Calculated properties

Q: What does r2SCAN+U+rVV10 shifted to the HSE06 gap give for TiCl3 [C2/c]?
A: The refractive index at long wavelengths is 1.93, the electronic permittivity is 3.73, the refractive index at 589 nm is 2.00, the birefringence at long wavelengths is 0.137, the birefringence at 589 nm is 0.181 and the onset of direct absorption at 1 per μm is 2.62 eV.
As measured, TiCl3 (P63/mcm) has a refractive index of 1.85 (at 700 nm, optical interference during film growth).

Task: estimate the r2SCAN+U shifted to the HSE06 gap result for Fe5V(PO4)6 [P1].
Answer: refractive index at long wavelengths 1.92, electronic permittivity 3.70, refractive index at 589 nm 2.03, birefringence at long wavelengths 0.034, birefringence at 589 nm 0.069 and onset of direct absorption at 1 per μm 1.39 eV

Task: estimate the r2SCAN shifted to the HSE06 gap result for KNaTiF6 [P312].
Answer: refractive index at long wavelengths 1.43, electronic permittivity 2.04, refractive index at 589 nm 1.44, birefringence at long wavelengths 0.009, birefringence at 589 nm 0.009 and Abbe number 54

Task: estimate the r2SCAN shifted to the HSE06 gap result for bismuth antimonate [P2_1/c].
Answer: refractive index at long wavelengths 2.23, electronic permittivity 4.98, refractive index at 589 nm 2.32, birefringence at long wavelengths 0.175, birefringence at 589 nm 0.182 and Abbe number 17